First-principles data

Calculations on tetragonal NiCoSi<sub>4</sub> [P4/mmm] (biaxially strained by -3.6% in the (001) plane) with revPBE yield a computed band gap of 0.00 eV.
With rev-vdW-DF2, we obtain for trigonal MoWSeSTe<sub>2</sub> [P3m1] (-0.8% strain applied along the [11-20] axis) (remark: doubtful) an electron effective mass of 0.56 m_e.
With MACE-MPA-0+D3(BJ) (machine-learned potential), we obtain for orthorhombic Al<sub>2</sub>GaB<sub>2</sub>As<sub>5</sub> [Imm2] (-2% strain applied along the [100] axis) (remark: without LO-TO splitting) a top zone-centre optical mode of 462 1/cm.
Calculations on rhombohedral SbI3 [R-3] (at 4 GPa) with PET-MAD-S 1.6+D3(BJ) (machine-learned potential) yield a V/N of 34.3 Å3/atom. Experiment gives SbI3 (R-3) at ambient pressure a volume of 42.20 Å³/atom (diffraction).
With PBE, we obtain for cubic SnTiSr<sub>2</sub>O<sub>6</sub> [Fm-3m] (at the lattice parameters of Ba<sub>2</sub>TiSnO<sub>6</sub>) an electron effective mass of 0.47 m_e.
With LDA, we obtain for tetragonal BiLiRb<sub>2</sub>Cl<sub>6</sub> [P4/mmm] an E<sub>form</sub> of -1.67 eV atom⁻¹.
Calculations on cubic PbCs<sub>2</sub>F<sub>6</sub> [Fm-3m] with PBE yield an electron effective mass of 1.21 m_e.
Calculations on α-silicon nitride (+2.4% strain applied along the [0001] axis) with LDA yield a computed E<sub>g</sub> (direct) of 4.780 eV. When unstrained Si3N4 (P31c) is measured, the optical gap is 5.6 eV (powder, diffuse reflectance edge).
Calculations on TaSnS2Te2 [Imm2] with PBEsol yield a crystallographic density D<sub>x</sub> of 6.089 g/cm^3, an average distance from each atom to its closest neighbor of 2.583 angstrom, a lattice parameter a of 7.085 angstrom, a cell length b of 8.238 angstrom, a cell length c of 11.57 angstrom and a Ta-site bond length averaged over the 3 nearest neighbours of 2.405 angstrom.
Calculations on AgBaBi [P-6m2] with PET-MAD-S 1.6 (machine-learned potential) yield a wavenumber of the lowest-lying optical phonon at the Brillouin zone centre (negative if imaginary) of 52.57 1/cm.
Calculations on monoclinic ordered PdGe<sub>0.25</sub>Si<sub>0.75</sub> [Pm] with SevenNet-l3i5 (machine-learned potential) yield a wavenumber of the lowest-lying optical phonon at the Brillouin zone centre (negative if imaginary) of 60.02 1/cm.
Calculations on a sheet of CaHI with PBE yield a computed band gap of 3.85 eV.
With LDA, we obtain for α-GeTe [R3m] (-1.6% biaxial strain in the (0001) plane) an elastic strain energy of 4.529 meV per atom and an average in-plane normal stress (+ tensile, − compressive) of -1.785 GPa.
Calculations on rhombohedral CdCs<sub>2</sub>Se<sub>2</sub>O<sub>6</sub> [R-3m] (at the lattice parameters of Rb<sub>2</sub>CdSe<sub>2</sub>O<sub>6</sub>) with LDA yield an average distance from each atom to its closest neighbor of 1.970 angstrom and a Cs-site bond length averaged over the 9 nearest neighbours of 3.011 angstrom.
With MACE-MPA-0 (machine-learned potential), we obtain for a sheet of FeSe (remark: without LO-TO splitting) a top zone-centre optical mode of 278 1/cm.
Calculations on hexagonal WNbSe<sub>2</sub>Te<sub>2</sub> [P-6m2] (-1.5% strain applied along the [11-20] axis) with r²SCAN yield an electronic DOS in a window of about ±0.2 eV centered on the Fermi energy of 0.557 states/eV per atom.
With PBE, we obtain for tetragonal PdFe<sub>4</sub> [I4/mmm] a V/N of 12.7 Å3/atom.
With PBE, we obtain for tetragonal RuHf<sub>2</sub>N<sub>3</sub> [I4/mmm] an E<sub>form</sub> of -1.08 eV atom⁻¹.
With PBE+U, we obtain for KCaVO4 [Cmcm] a largest atomic spin magnetic moment of 0.000 Bohr magnetons.
With SevenNet-0 (machine-learned potential), we obtain for tetragonal Fe<sub>2</sub>Sb [P4/nmm] (remark: doubtful: it relaxed to a cell whose proportions differ from the given one's by over 8%) a V/N of 15.1 Å3/atom.
Calculations on CGe4Si7 [Cm] with PBEsol yield a wavenumber of the lowest-lying optical phonon at the Brillouin zone centre (negative if imaginary) of 60.69 1/cm.
With r²SCAN, we obtain for tetragonal GaPO<sub>4</sub> (gallium orthophosphate) [I-4] a stiffness matrix element C33 of 58.22 GPa, a stiffness matrix element C44 of 20.23 GPa, a Poisson's ratio (Voigt–Reuss–Hill average) of 0.197, a polycrystalline P-wave velocity of 4.142 km s⁻¹, a shear sound speed (polycrystalline) of 2.546 km s⁻¹ and a Debye temperature Θ<sub>D</sub> from the average sound velocity of 340.2 K.
Calculations on GaAlN2 [P4/mmm] (-3% uniaxial strain along [001], other dimensions held) with MS2 yield a computed E<sub>g</sub> (direct) of 2.264 eV.
Calculations on monoclinic Sn<sub>3</sub>GeSi<sub>2</sub>N<sub>8</sub> [Pm] (biaxially strained by +1% in the (001) plane) with PBE yield a lattice parameter a of 8.417 angstrom, a cell length b of 3.239 angstrom, a cell length c of 8.383 angstrom, a crystallographic density D<sub>x</sub> of 4.992 g/cm^3, an average distance from each atom to its closest neighbor of 1.856 angstrom and a min. Si–1NN distance of 1.745 angstrom.
With PBE, we obtain for tetragonal RuTiSr<sub>2</sub>O<sub>6</sub> [I4/m] a lattice parameter a of 5.572 angstrom, a cell length c of 7.886 angstrom, a crystallographic density D<sub>x</sub> of 5.699 g/cm^3, an average distance from each atom to its closest neighbor of 2.121 angstrom, a min. Sr–1NN distance of 2.742 angstrom and a maximum first-shell bond length around strontium of 2.833 angstrom.
With MACE-MPA-0 (machine-learned potential), we obtain for orthorhombic TiAl<sub>2</sub>SrO<sub>6</sub> [Imm2] a V/N of 10.4 Å3/atom.
Calculations on a sheet of WNb<sub>3</sub>S<sub>4</sub>Se<sub>4</sub> (+3% in-plane uniaxial strain perpendicular to the shortest lattice vector, other dimensions fixed) with LDA yield an average distance from each atom to its closest neighbor of 2.460 angstrom, a height difference Δz between the highest and lowest atoms of 3.280 angstrom, a min. S–1NN distance of 2.401 angstrom and a maximum first-shell bond length around sulfur of 2.465 angstrom.
Calculations on tetragonal PbHfO<sub>3</sub> (lead hafnate) [P4mm] with MS2 yield a V/N of 14.0 Å3/atom. Experimentally, PbHfO3 (Pbam) has a volume of 14.10 Å³/atom (100 K, diffraction).
With PBE, we obtain for Na6CTe [P-6m2] a V/N of 25.9 Å3/atom.
With PBEsol, we obtain for 2H-gallium(III) arsenide (+3.6% strain applied along the [11-20] axis) an elastic strain energy of 9.680 meV per atom and a uniaxial stress σ (positive in tension) of 3.707 GPa.
With LAK, we obtain for tetragonal TiZrBa<sub>2</sub>O<sub>6</sub> [P4/mmm] a computed E<sub>g</sub> (direct) of 2.580 eV.
With PBE, we obtain for trigonal NiRu<sub>2</sub>Ge<sub>2</sub>Si [P3m1] (at 3 GPa) an electronic DOS in a window of about ±0.2 eV centered on the Fermi energy of 0.960 states/eV per atom.